Computed values

When Cs2PbCl6 (Fm-3m) is measured, the volume is 31.38 Å³/atom (diffraction). r2SCAN gives vacancy-ordered double perovskite cesium hexachloroplumbate(IV) a volume of 32.5 Å³ per atom.
In experiments on Mg2SrSb2 (P-3m1), the volume is 29.96 Å³/atom (diffraction). PBEsol+D3(BJ) predicts that Mg2SrSb2 (P-3m1) has a volume of 28.6 Å³ per atom.
Experimentally, SnGaSrH (P3m1) has a volume of 22.59 Å³/atom (diffraction). PBE predicts that SnGaSrH (P3m1) has a volume of 22.5 Å³ per atom.
PBEsol predicts that In4P3As (P-4m2) has a volume of 26.1 Å³ per atom.
In the lab, Li2CuSn (F-43m) shows a volume of 15.49 Å³/atom (diffraction). r2SCAN gives Li2CuSn (F-43m) a volume of 15.4 Å³ per atom.
PET-OMAD-S (machine-learned potential) gives InB2N3 (P3m1) a volume of 8.7 Å³ per atom.
As measured, YB2 (P6/mmm) has a volume of 12.12 Å³/atom (diffraction). SevenNet-l3i5 (machine-learned potential) gives AlB2-type yttrium diboride a volume of 12.2 Å³ per atom.
As measured, unstrained AlAs (F-43m) has a volume of 22.67 Å³/atom (diffraction). PBEsol gives zinc-blende aluminum arsenide (-2% [111] uniaxial strain) a volume of 22.7 Å³ per atom.
LDA predicts that gamma-titanium aluminide (-1.6% [110] uniaxial strain) has a volume of 15.3 Å³ per atom.
PET-OMAD-S (machine-learned potential) gives Al2InP2Sb (I-4m2) a volume of 24.7 Å³ per atom.
Experiment gives In (I4/mmm) at ambient pressure a volume of 26.02 Å³/atom (diffraction). PET-OMat-S (machine-learned potential) predicts that indium (I4/mmm) (pressurized to 0.5 GPa) has a volume of 27.1 Å³ per atom.
Measurements on Mg2SiO4 (Fd-3m) at ambient pressure find a volume of 9.36 Å³/atom (diffraction). PET-MAD-S 1.6 (machine-learned potential) predicts that γ-magnesium orthosilicate (pressurized to 5 GPa) has a volume of 9.1 Å³ per atom.
In experiments on unstrained NbSiAs (P4/nmm), the volume is 16.04 Å³/atom (diffraction). r2SCAN gives NbSiAs (P4/nmm) ((001)-plane biaxial strain: +1%) a volume of 16.4 Å³ per atom.
PBEsol gives magnesium cyanamide (R-3m) ((0001)-plane biaxial strain: +2.4%) a volume of 11.3 Å³ per atom.
When unstrained BAs (F-43m) is measured, the volume is 13.63 Å³/atom (diffraction). PBEsol gives cubic BAs (F-43m) (-2.4% biaxial strain in the (001) plane) a volume of 13.2 Å³ per atom.
In the lab, RhNaTl2F6 (Fm-3m) shows a volume of 15.49 Å³/atom (diffraction). vdW-DF-cx gives RhNaTl2F6 (Fm-3m) a volume of 15.3 Å³ per atom.
r2SCAN predicts that antiperovskite InSc3C has a volume of 18.7 Å³ per atom.
LDA gives BeZnS2 (P-4m2) a volume of 16.1 Å³ per atom.
LDA predicts that B2AsSb (P-4m2) has a volume of 15.2 Å³ per atom.
r2SCAN gives MoWGeSi3 (P4mm) a volume of 13.8 Å³ per atom.
PET-OMAD-S (machine-learned potential) gives Ga2CuIr (P4/mmm) a volume of 13.5 Å³ per atom.
As measured, CsAu (Pm-3m) has a volume of 38.71 Å³/atom (diffraction). LDA predicts that cesium auride (Pm-3m) has a volume of 33.3 Å³ per atom.
PET-OMat-S (machine-learned potential) predicts that VGeSi (P4/nmm) has a volume of 13.9 Å³ per atom.
GFN1-xTB (tight binding) gives AlGaP2 (P-4m2) ((001)-plane biaxial strain: +1%) a volume of 22.1 Å³ per atom.